Computed values

trigonal NbHf2Se3Te3 (P3m1, #156) ((0001)-plane biaxial strain: -1%) was studied in HSE, where its mean density of states in a window of roughly ±0.2 eV centred on E_F equals 0.315 states/eV per atom.
Within AM05, Pd3Ge (Fm-3m) is found to have a mean density of states in a window of roughly ±0.2 eV centred on E_F of 0.480 states/eV per atom and a mean Fermi speed of 7.093 10⁵ m/s.
hexagonal ZrN (zirconium nitride) (P6_3/mmc, #194) was studied in GGA-PBEsol, where its mean density of states in a window of roughly ±0.2 eV centred on E_F equals 0.220 states/eV per atom.
Within MGGAC, rhombohedral VZrHfTe6 (R3, #146) is found to have a mean density of states in a window of roughly ±0.2 eV centred on E_F of 0.493 states/eV per atom, a spin polarisation in the vicinity of the Fermi level of 60.76 % and a largest single-site spin moment (m_max) of 2.030 μB.
Y2AlCo3 (R-3m) (on the lattice of Y2FeCo3) was studied in LDA, where its mean density of states in a window of roughly ±0.2 eV centred on E_F equals 1.032 states/eV per atom.
Within r²SCAN+rVV10, tetragonal InAg8 (I4/mmm, #139) (remark: doubtful: the k-mesh, or the interpolation on it, may be too coarse) is found to have a mean density of states in a window of roughly ±0.2 eV centred on E_F of 0.258 states/eV per atom.
Within GGA-PBEsol, tetragonal In2CaSb (P4/mmm, #123) (with the lattice vectors of CaIn2Bi) is found to have a mean density of states in a window of roughly ±0.2 eV centred on E_F of 0.454 states/eV per atom, a G_H of 12.34 GPa, a Hill-averaged Young's modulus of 33.09 GPa, an elastic modulus C11 of 52.86 GPa, an elastic modulus C12 of 34.09 GPa and an elastic modulus C13 of 24.19 GPa.
orthorhombic NiSi (nickel monosilicide) (Pmmn, #59) (+3.6% [010]/[100] shear strain) was studied in HSE, where its mean density of states in a window of roughly ±0.2 eV centred on E_F equals 0.188 states/eV per atom and its mean Fermi speed equals 8.124 10⁵ m/s.
orthorhombic ScSr4Ba (Amm2, #38) was studied in GGA-PBEsol, where its mean density of states in a window of roughly ±0.2 eV centred on E_F equals 1.893 states/eV per atom.
tetragonal Pt5ScP (P4/mmm, #123) was studied in r²SCAN, where its mean density of states in a window of roughly ±0.2 eV centred on E_F equals 0.194 states/eV per atom, its G_H equals 79.49 GPa, its Hill-averaged Young's modulus equals 213.4 GPa, its elastic modulus C11 equals 320.6 GPa, its elastic modulus C12 equals 209.1 GPa and its elastic modulus C13 equals 149.7 GPa.
tetragonal CdSr5 (P4/mmm, #123) was studied in r²SCAN+D3(BJ)-ATM, where its mean density of states in a window of roughly ±0.2 eV centred on E_F equals 1.158 states/eV per atom.
Within r²SCAN, monoclinic Al6CuRu2 (C2/m, #12) (at a pressure of 5 GPa) is found to have a mean density of states in a window of roughly ±0.2 eV centred on E_F of 0.182 states/eV per atom.
WPtS4 (P2/m) was studied in vdW-DF-C09, where its mean density of states in a window of roughly ±0.2 eV centred on E_F equals 0.455 states/eV per atom.
Within HSE, tetragonal Co4PbSrC4 (I422, #97) is found to have a mean density of states in a window of roughly ±0.2 eV centred on E_F of 0.284 states/eV per atom.
Within LDA, γ′-trinickel aluminide (Pm-3m, #221) ([111] axis strained uniaxially by +1.6%) is found to have a mean density of states in a window of roughly ±0.2 eV centred on E_F of 1.058 states/eV per atom, a mean Fermi speed of 2.200 10⁵ m/s, a spin polarisation in the vicinity of the Fermi level of -19.45 %, a largest single-site spin moment (m_max) of 0.165 μB, a strain-induced change in total energy of 2.913 meV atom⁻¹ and a uniaxial normal stress (compression negative) of 5.619 GPa. When unstrained Ni3Al (cubic Cu3Au type (L1_2), Pm-3m) is measured, the ordered moment is 0.075 μB (for Ni, magnetisation).
Within r²SCAN+SOC, tetragonal PtAlMn2 (P4/mmm, #123) (remark: not the ground state) is found to have a mean density of states in a window of roughly ±0.2 eV centred on E_F of 0.344 states/eV per atom, a largest single-site spin moment (m_max) of 3.715 μB and a highest atom-resolved orbital moment m_L in absolute value of 0.035 μB.
rhombohedral FeRh4 (R-3m, #166) was studied in TASK, where its mean density of states in a window of roughly ±0.2 eV centred on E_F equals 1.164 states/eV per atom.
Within GGA-PBEsol, monoclinic Cd2Ca3AsP3 (Cm, #8) is found to have a mean density of states in a window of roughly ±0.2 eV centred on E_F of 0.107 states/eV per atom.
Within GGA-PBEsol, hexagonal CdK2 (P6/mmm, #191) (with the lattice vectors of K2Ag) (remark: doubtful) is found to have a mean density of states in a window of roughly ±0.2 eV centred on E_F of 0.735 states/eV per atom and a mean Fermi speed of 5.027 10⁵ m/s.
NbMoW5 (Cm) (+3% biaxial strain in the (001) plane) was studied in TPSS, where its mean density of states in a window of roughly ±0.2 eV centred on E_F equals 0.427 states/eV per atom.
tetragonal Mo3C2 (P4/mbm, #127) was studied in r²SCAN+rVV10, where its mean density of states in a window of roughly ±0.2 eV centred on E_F equals 0.615 states/eV per atom.
orthorhombic Pd3Pt2CoMn2 (Amm2, #38) (at a pressure of 20 GPa) was studied in r²SCAN, where its mean density of states in a window of roughly ±0.2 eV centred on E_F equals 0.485 states/eV per atom, its spin polarisation in the vicinity of the Fermi level equals -11.96 % and its largest single-site spin moment (m_max) equals 3.818 μB.
Within GGA-PBEsol, Co3As (Pm-3n) is found to have a mean density of states in a window of roughly ±0.2 eV centred on E_F of 1.521 states/eV per atom, a spin polarisation in the vicinity of the Fermi level of -74.73 % and a largest single-site spin moment (m_max) of 1.394 μB.
Within r²SCAN, Ta2Co6B (Fm-3m) (no spin) is found to have a mean density of states in a window of roughly ±0.2 eV centred on E_F of 0.761 states/eV per atom.
trigonal In2AlN2P (P3m1, #156) was studied in TPSS, where its mean density of states in a window of roughly ±0.2 eV centred on E_F equals 0.131 states/eV per atom.
monoclinic ZrHfSTeSe2 (Pm, #6) ((100)-plane biaxial strain: -1.5%) was studied in SCAN+rVV10, where its mean density of states in a window of roughly ±0.2 eV centred on E_F equals 0.086 states/eV per atom.
tetragonal IrTi (P4/mmm, #123) ([110] axis strained uniaxially by +1.6%) was studied in HSE, where its mean density of states in a window of roughly ±0.2 eV centred on E_F equals 0.591 states/eV per atom, its mean Fermi speed equals 5.677 10⁵ m/s, its strain-induced change in total energy equals 2.072 meV atom⁻¹ and its uniaxial normal stress (compression negative) equals 2.952 GPa.
Within MVS, Fr2Pd2Br3Cl3 (R-3m) (remark: doubtful: a missing or small moment may come from starting with too little spin, or none) is found to have a mean density of states in a window of roughly ±0.2 eV centred on E_F of 0.251 states/eV per atom.
hexagonal Al3Zn2NiY3 (P-62m, #189) ([0001] axis strained uniaxially by -1%) was studied in vdW-DF3-opt1, where its mean density of states in a window of roughly ±0.2 eV centred on E_F equals 0.682 states/eV per atom, its strain-induced change in total energy equals 0.104 meV atom⁻¹ and its uniaxial normal stress (compression negative) equals -0.303 GPa.
cubic W (tungsten) (Fd-3m, #227) (+2.25% (001) biaxial strain, out-of-plane dimension fixed) was studied in HSE, where its mean density of states in a window of roughly ±0.2 eV centred on E_F equals 0.904 states/eV per atom.
monoclinic NiAl (C2/m, #12) ((001)-plane biaxial strain: +3%) was studied in GGA-PBEsol, where its mean density of states in a window of roughly ±0.2 eV centred on E_F equals 0.458 states/eV per atom, its strain-induced change in total energy equals 20.34 meV atom⁻¹ and its half-trace of the in-plane stress tensor (compression negative) equals 8.255 GPa.
Within rMS-RPBEl, cubic CuPt7 (Fm-3m, #225) (+3% (001) biaxial strain, out-of-plane dimension fixed) is found to have a mean density of states in a window of roughly ±0.2 eV centred on E_F of 1.328 states/eV per atom.